Simulation summary

[PET-OMAD-S (machine-learned potential)] Mg3Cd3Se5Te (#156): volume = 28.1 Å³ per atom
[PET-OMat-S (machine-learned potential)] Y3Ru2Cu (#123): volume = 20.2 Å³ per atom
[DFT-LDA] Cr3Si-type Nb3Rh: volume = 16.3 Å³ per atom [measured: volume = 16.73 Å³/atom (diffraction)]
[GGA-PBEsol] baddeleyite-type NbNO (#14): volume = 10.6 Å³ per atom [measured: volume = 10.65 Å³/atom (diffraction)]
[PET-OMAD-S (machine-learned potential)] Hf3Al2B4 (#155), -0.8% uniaxial strain along [1-100]: volume = 12.2 Å³ per atom
[DFT-LDA] Ru2Al3 (#139): volume = 13.2 Å³ per atom
[vdW-DF3-opt1] SrIrGe2 (#166), +2.25% biaxial strain in the (0001) plane: volume = 21.2 Å³ per atom
[r²SCAN] LuScAu2O6 (#10): volume = 13.4 Å³ per atom
[PET-OMat-S (machine-learned potential)] Si (Ia-3), -2% biaxial strain in the (001) plane: volume = 17.9 Å³ per atom [measured: unstrained Si (Ia-3): volume = 18.26 Å³/atom (diffraction)]
[AM05] YTiAu2Ge2 (#156) (remark: doubtful): volume = 18.3 Å³ per atom
[MACE-MPA-0 (machine-learned potential)] AgZnNO4 (#82): volume = 13.2 Å³ per atom
[r²SCAN] ordered Sc0.75Ga0.25N (#139), at 7.5 GPa: volume = 10.7 Å³ per atom
[BEEF-vdW] niobium indium carbide (#160): volume = 16.0 Å³ per atom
[HSE] TiZrC (#166): volume = 15.0 Å³ per atom
[optB88-vdW] PdNb2S6 (C2/m): volume = 19.8 Å³ per atom
[HISS] Ru2NiAl3 (#65): volume = 12.5 Å³ per atom